- Pd2Si (space group P-62m), at 7.5 GPa: r2SCAN electronic density of states near the Fermi level (within about 0.2 eV) 0.209 states/eV per atom
- C40 MoSi₂: PBEsol a-axis lattice constant 4.573 angstrom, unit cell dimension c 6.565 angstrom, ρ 6.373 g/cm^3, mean NN distance 2.551 angstrom; vs measured: a = 4.596, c = 6.55 Å (β, CrSi2 type), density 6.29 g/cm³ (C40, hexagonal, X-ray)
- GaSe, free-standing 2D crystal, -3% in-plane uniaxial strain perpendicular to the shortest lattice vector: PBE+SOC VBM depth below vacuum 5.8 eV
- BaPt₅ (space group #191): PBE mean atomic volume 20 Å³ per atom
- FeNbO₄ (space group #65): r2SCAN (remark: doubtful: it includes the strain energy of another functional's geometry) E_form -2.3 eV atom⁻¹
- andalusite (Al₂O₅Si), -1.5% (001) biaxial strain: vdW-DF2 calculated Eg^dir 4.961 eV; vs measured: unstrained Al2O5Si (andalusite, Pnnm): band gap 9.2 eV (300 K, normal-incidence specular reflectance)
- wurtzite MgTe (space group P63mc), +1.5% biaxial strain in the (0001) plane: PBE+D3(BJ) mean atomic volume 33 Å³ per atom; vs measured: unstrained MgTe (P63mc): volume 33.00 Å³/atom (diffraction)
- Cd₂O₆ScV (space group #123): PBEsol mean atomic volume 12 Å³ per atom
- C₂SiTi (space group #156): LDA harmonic average of the effective mass of holes over crystal directions 0.379 m₀
- GeSi2 (space group Imma), at 6 GPa: GFN1-xTB (tight binding) (remark: without LO-TO splitting) ω_max(Γ) 493 cm-1
- Cr₂Ta (space group #227): PBE mean atomic volume 14 Å³ per atom; vs measured: Cr2Ta (P63/mmc): volume 14.11 Å³/atom (diffraction)
- Al₂Co₂Ni (space group #156): MACE-MPA-0 (machine-learned potential) elastic constant C44 37.08 GPa
- C (space group #227): PBEsol calculated Eg^dir 5.585 eV; vs measured: smallest direct gap 7.3 eV (diamond, 298 K)
- AlGaInN₃ (space group #156): SevenNet-l3i5 (machine-learned potential) K0 153 GPa
- wurtzite AlSb (space group #186), -4.5% (0001) biaxial strain: PBEsol mean atomic volume 27 Å³ per atom; vs measured: unstrained AlSb (F-43m): volume 28.86 Å³/atom (diffraction)
- VTaHfC3 (space group P3m1): r2SCAN (remark: doubtful: it includes the strain energy of another functional's geometry) E_form -0.8 eV atom⁻¹